Calculated properties

At the vdW-DF-C09 level, Ga5P3As2 (space group R3m) shows a volume of 21.7 Å³/atom.

According to PBEsol, anatase (titanium(IV) oxide) (remark: without LO-TO splitting) has a highest zone-center phonon frequency of 622 cm-1. As measured, TiO2 (I41/amd) has a highest zone-centre phonon of 639 cm⁻¹ (anatase, powder, Raman).

At the PBE0@PBE level, Hf4S7Se (space group P3m1) shows a calculated smallest direct gap of 2.997 eV.

At the PBE level, rhombohedral elemental antimony (space group R-3m) (under uniaxial strain of -0.75% in the [0001] direction) shows a lowest optical phonon at the zone centre (negative if imaginary) of 101.4 cm⁻¹.